formula, symmetry, case, functional, remark, result, experiment
hexagonal Ba7F12Cl2, P-6, "neutral V_Cl (15-fold site), 42-atom cell", hybrid DFT (HSE06), -, calculated widest gap near the Fermi level 5.155 eV; calculated gap between filled and empty levels 1.176 eV; net spin moment of the cell 1 μB; largest spin moment on one atom 0.014 μB, -
NaAuI4O12, P1, "Zr substituting for I (site 2 of 4), 1 in 8", r²SCAN+D3(BJ)-ATM, doubtful, calculated widest gap near the Fermi level 0.921 eV, undoped NaAuI4O12 (P1): band gap 2.6 eV
monoclinic LaAl3O6, C2/c, -, DD-RSH-CAM, -, calculated widest gap near the Fermi level 7.803 eV; calculated gap between filled and empty levels 7.803 eV, -
CdZn7S6Se2, P3m1, "neutral Zn-on-S antisite (site 1 of 6), 48-atom cell", hybrid DFT (HSE06), -, calculated widest gap near the Fermi level 1.508 eV; calculated gap between filled and empty levels 0.000 eV, -
orthorhombic Sc2InN3, Pmmm, -, HLE17, -, calculated widest gap near the Fermi level 1.160 eV; calculated gap between filled and empty levels 1.160 eV, -
rhombohedral aluminum carbide, -, -, r²SCAN+D3(BJ), -, calculated widest gap near the Fermi level 1.702 eV; calculated gap between filled and empty levels 1.702 eV, band gap 2.0 eV (approximate value)
trigonal RbLiTeCl6, P312, "neutral Cl_i, 27-atom cell", DD-PBE0, doubtful, calculated widest gap near the Fermi level 3.664 eV, -
laurionite-type BaHOI, -, "Ca_Ba, 1 in 8", hybrid DFT (HSE06), -, calculated widest gap near the Fermi level 4.980 eV; calculated gap between filled and empty levels 4.980 eV, -
TeO3 (tellurium trioxide), -, "N_O in a sheet, 1 in 24", DFT (r2SCAN), -, calculated widest gap near the Fermi level 2.032 eV; calculated gap between filled and empty levels 2.032 eV, -
La2GeBr2, P-3m1, "neutral Br interstitial, 35-atom cell", rVV10, -, calculated widest gap near the Fermi level 0.416 eV; calculated gap between filled and empty levels 0.000 eV, -
monoclinic CdZn3S3Se, Cm, -, DD-RSH-CAM, -, calculated widest gap near the Fermi level 3.205 eV; calculated gap between filled and empty levels 3.205 eV, -
GaS, R-3m, "Ca substituting for Ga, 1 in 14", rVV10, doubtful: it relaxed to a cell whose proportions differ from the given one's by over 8%, calculated widest gap near the Fermi level 0.807 eV; calculated gap between filled and empty levels 0.000 eV, "GaS (3-layer polytype, R-3m): band gap 2.55 eV (film, room-temperature photoluminescence)"
monoclinic Mg2Cd3S3Te2, Cm, "neutral H_i, 30-atom cell", vdW-DF3-opt2, -, calculated widest gap near the Fermi level 0.412 eV; calculated gap between filled and empty levels 0.000 eV, -
monoclinic Ga2AlBAs4, Cm, -, PBE0, -, calculated widest gap near the Fermi level 2.014 eV; calculated gap between filled and empty levels 2.014 eV, -
triclinic K2Cu3Se4O12, P-1, -, B3PW91, doubtful, calculated widest gap near the Fermi level 3.205 eV, -
triclinic Na2MgH4Se2O10, P-1, "Cd_Na, 1 in 4", DFT (LDA), -, calculated widest gap near the Fermi level 1.444 eV; calculated gap between filled and empty levels 0.440 eV, -